Computed values

MACE-MPA-0 (machine-learned potential) predicts that SnSi3S8 (No. 5) has a K_0 of 24 GPa.
DFT-PBEsol predicts that Ag12InSn2 (I4/m) has an average DOS within approximately ±0.4 eV of the Fermi level of 0.264 states/eV per atom.
r²SCAN+rVV10 predicts that W4SeTe7 (No. 6) (+2.4% uniaxial strain along [100]) has a cell parameter a of 6.231 Å, a b lattice parameter of 3.499 Å, a lattice parameter c of 14.09 Å, a density of 9.229 g/cm3, an average distance from each atom to its closest neighbor of 2.683 Å and a distance from tellurium to the closest atom in its first coordination shell of 2.719 Å.
In experiments on CrI2 (Cmc21), the volume is 33.43 Å³/atom (diffraction). r²SCAN+D3(BJ) gives orthorhombic CrI2 a volume of 33 A^3/atom.
DFT-PBEsol gives RbScS2 (No. 194) a harmonic average of the effective mass of holes over crystal directions of 0.562 m_e.
r²SCAN+rVV10 predicts that Fe2Ni9Pb (No. 123) has a calculated energy band gap of 0.0 eV.
Experimentally, unstrained CuGaSnSe4 (tetragonal) has a band gap of 1.42 eV. hybrid DFT (HSE06) gives CuGaSnSe4 (No. 82) (+2% biaxial strain in the (001) plane) a calculated energy band gap of 1.6 eV.
DFT (r2SCAN) gives Hf4NbC4 (No. 87) (-3% biaxial strain in the (001) plane) an out-of-plane strain ε_⊥ for the (001) orientation of 2.135 %.